Computed values

Eu2Pt in Pa-3 / DFT-PBE / volume: 32 Å³ per atom
CaMnGe in Amm2 / DFT-r2SCAN / volume: 22 Å³ per atom; vs observed: CaMnGe (P4/nmm): volume 21.53 Å³/atom (diffraction)
SrZn2P2 in P-3m1 / r²SCAN+rVV10 / volume: 20 Å³ per atom
Sc2OsGa in Fm-3m / DFT-r2SCAN / net magnetic moment μ: 0.0 μB per atom
Y3CrAl3Ge2 in P-62m / DFT-PBE / net magnetic moment μ: 0.0 μB per atom
Li4Ge7O16 in P2/m / DFT-r2SCAN / formation energy per atom: -1.9 eV per atom
RuVO4 in Cc / DFT-r2SCAN / formation energy per atom: -1.9 eV per atom
MgCuAs in Cmcm / DFT-r2SCAN / volume: 18 Å³ per atom; vs observed: MgCuAs (P4/nmm): volume 16.31 Å³/atom (diffraction)
tetragonal perovskite barium titanate / DFT-r2SCAN / crystallographic density Dx: 5.97 g/cm³ / ΔE vs. competing phases: -39 meV atom⁻¹ / cohesive energy of the solid: 6.46 eV per atom; vs observed: density 6.06 g/cm³ (tetragonal, single crystal, 299 K)
calcium stannate in I4/mcm / DFT-HSE06 / net magnetic moment μ: 0.0 μB per atom
CrMo2O5 in P-1 / r²SCAN+U (remark: the magnetic order is undecided) / maximum on-site magnetic moment: 2.39 Bohr magnetons / saturation magnetization: 0.25 T / energy change from FM to the most stable non-FM ordering: -40 meV per magnetic atom
RaCaSn in P4/nmm / DFT-HSE06 / computed smallest direct gap: 0.69 eV